DFT results

Within DFT (PBEsol), a nanosheet of Ge4Se3Te is found to have an electron affinity of 3.4 eV.
Within PBE+U, EuNi5AsP2 [Cmcm] is found to have a net magnetic moment of 0.8 μB per atom.
Ga7P2Bi4Sb [R3m] was studied in HSE06 hybrid DFT, where its volume equals 28 Å³ per atom.
Within MACE-MPA-0 (machine-learned potential), Fe4Co2PdNi [No. 99] (uniaxial strain ε = -1% along [110]) (remark: doubtful: it relaxed to a cell whose proportions differ from the given one's by over 8%) is found to have a volume of 12 Å³ per atom.
Within SOGGA, TlPtBiO6 [P312] is found to have a volume of 13 Å³ per atom.
Within SCAN, Au5InF8 [No. 166] (remark: doubtful: it includes the strain energy of another functional's geometry) is found to have a formation energy of -0.9 eV per atom.
Within DFT-LDA, Co4AlB [No. 97] (spin-parallel state) is found to have a density of states within about 0.4 eV of the Fermi level of 1.167 states/eV per atom, a spin polarisation near the Fermi level of -51.11 % and a largest spin moment on one atom of 0.980 μB.
Within DFT-LDA, Cs2Sc2Bi2S [No. 139] is found to have a density of states within about 0.2 eV of the Fermi level of 0.312 states/eV per atom.
Ag4Ge2S4TeSe [No. 8] was studied in evGW0@r2SCAN, where its computed smallest direct gap equals 1.394 eV.
Within r2SCAN+rVV10, LiNbO3-type magnesium titanate (under biaxial strain of -2% in the (0001) plane) is found to have a volume of 10 Å³ per atom. Experiment gives unstrained MgTiO3 (R-3) a volume of 10.25 Å³/atom (diffraction).
Within PET-OMat-S (machine-learned potential), Y4Ag2InGa [No. 166] is found to have a volume of 25 Å³ per atom.
Within r2SCAN meta-GGA, Ru5NiSi6 [No. 12] is found to have a lattice constant a of 12.24 Å, a lattice constant b of 4.116 Å, a lattice constant c of 7.082 Å, a density of 8.283 g/cm³, a mean distance to the nearest neighbour of 2.480 Å and a β of the conventional cell of 124.6 °.
Within DFT (PBEsol), La3CdO4 [No. 221] is found to have a density of 7.543 g/cm³, a mean distance to the nearest neighbour of 2.537 Å, a lattice constant a of 5.073 Å and a mean distance from the La site to its 6 nearest neighbours of 2.537 Å.
Lu3CuO6 [No. 2] (uniaxial ε_[010] = +3%, ε_⊥ = 0) was studied in r2SCAN meta-GGA, where its computed smallest direct gap equals 0.902 eV.
TaCo [No. 221] was studied in MACE-MPA-0 (machine-learned potential) (remark: not the ground state), where its elastic constant C11 equals 188.3 GPa, its elastic constant C12 equals 236.3 GPa and its elastic constant C44 equals 48.13 GPa.
Within PET-MAD-S 1.6 (machine-learned potential), BaSrAu2S2F2 [P4mm] is found to have a formation energy of -2.1 eV per atom.